Calculated properties

formula, space group, system, functional, remark, result, measured
LaFeO3 (lanthanum iron oxide), No. 167, parallel spin configuration, LDA, -, D(E) averaged from about 0.4 eV below to about 0.4 eV above EF 0.553 states/eV per atom; spin polarization around the Fermi energy -62.29 %; maximum spin magnetic moment on a single atom 2.365 μ_B, "LaFeO3 (Pnma): ordered moment = 4 μB (for Fe, 290 K, neutron powder diffraction)"
Bi2RuNiO6, P4/mmm, -, LDA, doubtful: it includes the strain energy of another functional's geometry, enthalpy of formation -1.16 eV per atom, -